{"formula": "Bi₂ZnB₂O₇", "sg": "Pba2", "measured": "Bi2ZnB2O7 (phase not stated): band gap = 3.03 eV", "xc": "HSE06", "calculated bandgap [eV]": 3.73}
{"formula": "kaolinite (Al₂Si₂O₅(OH)₄)", "xc": "Boltzmann equation in r2SCAN+D4", "mean relative phonon linewidth at 300 K (dispersion-corrected r2SCAN) [%]": 47.7}
{"formula": "zinc-blende AlAs", "measured": "thermal conductivity = 91 W/(m K) (zincblende, 298 K), thermal conductivity = 0.91 W/(cm K)", "xc": "r²SCAN", "lattice contribution to the thermal conductivity along a at 300 K (Boltzmann transport, r2SCAN functional) [W/(m K)]": 101.92, "component of the lattice thermal conductivity tensor along b at 300 K (DFT-r2SCAN, BTE) [W/(m K)]": 101.92, "lattice thermal conductivity κ_L in the c direction at 300 K from the phonon BTE with the r2SCAN functional [W/(m K)]": 101.92, "Λ_50 at 300 K (phonon BTE, r2SCAN) [nm]": 415.0, "r2SCAN-BTE orientationally averaged lattice thermal conductivity at 300 K in the isotopically pure limit [W/(m K)]": 101.92, "proportion of heat-carrying phonon scattering due to four-phonon interactions in an r2SCAN BTE calculation at 300 K [%]": 18.0}
{"formula": "normal spinel MgAl₂O₄", "case": "temperature: 300", "measured": "thermal conductivity = 15 W/(m K) (ceramic)", "xc": "HSE06", "maximum directional lattice thermal conductivity κ_lat at T = 300 K (BTE with HSE06 force constants) [W/(m K)]": 36.10, "κ_L,avg (300 K, isotopically pure, BTE, HSE06) [W/(m K)]": 36.67, "HSE06-BTE ratio of four-phonon to total scattering for heat-conducting modes at T = 300 K [%]": 2.5, "Λ_50 at 300 K (phonon BTE, HSE06) [nm]": 88.9, "phonon thermal conductivity along a at 300 K from the BTE with HSE06 force constants [W/(m K)]": 36.10, "κ_ph,b (300 K, HSE06 BTE) [W/(m K)]": 36.10}
{"formula": "Bi₆O₈S", "sg": "R3̄", "xc": "HSE06", "calculated direct band gap [eV]": 3.18}
{"formula": "Th3P4-type Nd₃Te₄", "xc": "GGA-PBEsol", "fully quasi-harmonic average linear thermal expansivity at 300 K using the PBEsol functional [ppm/K]": 19.1, "fraction of the positive expansion contribution compensated by NTE modes (mode Grüneisen parameter γ_i < 0) at 300 K, calculated with PBEsol [%]": 0.00}
{"formula": "Ba₂ZnN₂", "sg": "I4/mmm", "xc": "Boltzmann equation in r2SCAN", "coherence fraction κ_C/(κ_P + κ_C) at 300 K from r2SCAN BTE calculations [%]": 6.52, "κ_L,max/κ_L,min at 300 K (r2SCAN, BTE)": 1.24, "smallest eigenvalue of the κ_L tensor at 300 K (r2SCAN-BTE) [W/(m K)]": 2.63, "mean ratio of phonon line width to phonon frequency at 300 K (DFT-BTE, r2SCAN) [%]": 4.34, "isotropic average of the lattice thermal conductivity at 300 K at the r2SCAN level [W/(m K)]": 2.8}
{"formula": "V₂O₅", "sg": "P4/n", "measured": "V2O5 (Pmmn): smallest direct gap = 2.3 eV (powder, diffuse reflectance); V2O5 (orthorhombic, Pmmn): density = 3.35 g/cm³", "xc": "HSEsol", "calculated direct band gap [eV]": 2.48, "theoretical density [g cm⁻³]": 3.37, "signed distance to the hull of all other phases (positive above) [meV per atom]": -29}
{"formula": "RbAuS3", "sg": "C2/c", "case": "(001) surface", "xc": "r²SCAN", "surface energy γ [J/m^2]": 0.12}
{"formula": "LiInGe₂Se₆", "sg": "Cc", "case": "(201̄) surface", "xc": "r²SCAN", "surface energy γ [J/m^2]": 0.25}
{"formula": "pre-perovskite PbTiO3", "sg": "I4/m", "xc": "G0W0@r2SCAN, with spin-orbit coupling where it matters, at 300 K", "DOS mass of holes m_dh from G0W0 quasiparticle bands [m0]": 1.43}
{"formula": "ZnGa2GeN4", "sg": "Pmn21", "xc": "r2SCAN+rVV10", "net spin moment [μ_B/atom]": 0.00}
{"formula": "Ba₂PdZn", "sg": "Amm2", "xc": "r2SCAN+rVV10", "net spin moment [μ_B/atom]": 0.00}
{"formula": "PbBi₂Te₄", "sg": "R3̄m", "xc": "Meep, on r2SCAN with the gap of HSE06", "WGP ER (λ = 193 nm) [dB]": 9.9, "transmission of the wire grid at 193 nm [%]": 23}
{"formula": "Na₃Sr₂TaO₆", "sg": "C2/m", "xc": "PBE0", "volume per atom [Å^3/atom]": 14.3}
{"formula": "columbite MnNb₂O₆", "xc": "r2SCAN+U", "net spin moment [μ_B/atom]": 0.00}
{"formula": "Ho3WO7", "sg": "C2221", "xc": "r2SCAN+U", "remark": "4f moments left out; the magnetic order is undecided", "largest local moment [μB]": 0.44, "magnetization [T]": 0.08, "ferromagnetic stabilization energy relative to the lowest competing magnetic order [meV per magnetic atom]": 0.0}
{"formula": "ScNb₂O₆", "sg": "P2₁/c", "xc": "r2SCAN+rVV10", "volume per atom [Å^3/atom]": 11.8}
{"formula": "SrNiIn₄", "sg": "Cmcm", "xc": "r²SCAN", "modulus of elasticity in shear [GPa]": 32, "modulus of elasticity [GPa]": 81}
{"formula": "LaBi3Ti3O12", "sg": "Pc", "xc": "r2SCAN+rVV10", "volume per atom [Å^3/atom]": 12.6}
{"formula": "Mn₃Fe₈Si₅", "sg": "Pm3̄m", "xc": "r²SCAN", "net spin moment [μ_B/atom]": 0.00}
{"formula": "layered perovskite Pr₂Ti₂O₇", "xc": "HSE06", "remark": "4f levels left out", "calculated bandgap [eV]": 4.52}
{"formula": "InAlO₃", "sg": "P6₃/mmc", "case": "start: r²SCAN", "xc": "GW (G0W0@r2SCAN)", "calculated bandgap [eV]": 4.77}
{"formula": "Chevrel LiMo₆Se₈", "case": "(112̄0) surface", "xc": "r²SCAN", "work function [eV]": 5.31}
{"formula": "Sr2Rh12Si7", "sg": "P-6", "case": "compare: mixture", "xc": "RPBE", "V_RPBE [Å^3/atom]": 15.66, "formation energy computed using the RPBE functional [eV per atom]": -0.800}
{"formula": "MnCo₃", "sg": "Fm3̄m", "measured": "Co0.75Mn0.25 (alloy, Fm-3m): ordered moment = 0.6 μB (for Co, average moment), saturation moment per atom = 0.5 μB (magnetisation)", "xc": "r²SCAN", "largest local moment [μB]": 3.36, "magnetization [T]": 2.30, "magnitude of the spin polarization at the Fermi level [%]": 55, "ferromagnetic stabilization energy relative to the lowest competing magnetic order [meV per magnetic atom]": 200}
{"formula": "Al₆C₃N₂", "sg": "R3̄m", "measured": "volume = 11.08 Å³/atom (diffraction)", "xc": "r2SCAN+rVV10", "volume per atom [Å^3/atom]": 11.2}
{"formula": "Cu2Ti3O8", "sg": "C2/m", "xc": "r2SCAN+U", "wavenumber of the softest optical phonon [cm-1]": 95}
{"formula": "T′-La₂CuO₄", "sg": "I4/mmm", "measured": "La2CuO4 (Cmce): density = 7.03 g/cm³ (single crystal, annealed in N2)", "xc": "r²SCAN", "theoretical density [g cm⁻³]": 6.64, "signed distance to the hull of all other phases (positive above) [meV per atom]": -6, "N(E_F) [per eV per atom]": 0.11}
{"formula": "α-MnS", "sg": "Fm-3m", "measured": "density = 4.055 g/cm³ (alabandite, at STP), cohesive energy = 773.7 kJ/mol (298.15 K, atomisation enthalpy at 298 K)", "xc": "r²SCAN", "theoretical density [g cm⁻³]": 4.19, "signed distance to the hull of all other phases (positive above) [meV per atom]": 45, "energy of cohesion [eV per atom]": 4.17}
{"formula": "Ti₃TaN₂", "sg": "Cmcm", "xc": "r2SCAN, from the optical spectrum", "ω_p,intra [eV]": 4.10}
{"formula": "TiNbC2", "sg": "R-3m", "xc": "isotropic Eliashberg theory in r2SCAN", "T_c (iso. Eliashberg, r2SCAN) [K]": 5.0}